Computed values

NbMoBe4 in P-3m1, interstitial H
functional: r2SCAN
binding energy of one added H atom: 0.02 eV
volume that one added H atom takes up: 2.6 Å³
change of the cell's net moment with one H atom added: 0.00 μB

AlZr5 in Cmmm
functional: r2SCAN
volume: 21.8 Å³ per atom

LaCrO4 in P21/c, (001) surface
functional: HSE06, as a correction to r2SCAN+rVV10
ionisation energy by HSE06: 6.40 eV
electron affinity by HSE06 at the most stable face: 4.09 eV

SnTe2 in I4/mcm, (213) surface
functional: r2SCAN+rVV10
work function: 4.85 eV

TaNaSiO5 in C2/c
functional: HSE06
calculated least direct gap: 5.52 eV
calculated band gap with spin-orbit coupling: 5.44 eV

Ti10O13 in C2/m
functional: r2SCAN
density: 4.98 g/cm³
energy above competing phases: 43 meV/atom
cohesive energy: 6.64 eV/atom
states at Fermi level: 0.35 per eV per atom

CaMgTi2O6 in R3, interstitial Mg
functional: the study of a defect (r2SCAN, against HSE06's band edges)
defect's formation energy in mid-gap, under the growth that favours it: -1.46 eV
interstitial's formation energy in mid-gap, from its element: -2.75 eV

FeMg6O8 in Fm-3m
functional: r2SCAN
largest atomic moment: 3.18 μB
magnetisation: 0.32 T
lead of parallel spins over the best other order: 8 meV per magnetic atom

AlCo2Fe2 (110) surface in I4/mmm
functional: RPBE
adsorption energy of H by RPBE: -0.41 eV
adsorption energy of OH by RPBE: -0.39 eV
adsorption energy of H less that of OH by RPBE: -0.02 eV

Pr3P2Se (10-12) surface in P-3m1
functional: r2SCAN
adsorption energy of whole NH3 in r2SCAN: -0.87 eV

LiBeBO3 in P-1
functional: r2SCAN+rVV10
volume: 8.3 Å³ per atom
measured: volume = 8.54 Å³/atom (293 K, diffraction)

Mg7La (010) surface in Immm
functional: r2SCAN+rVV10
surface energy: 0.87 J/m²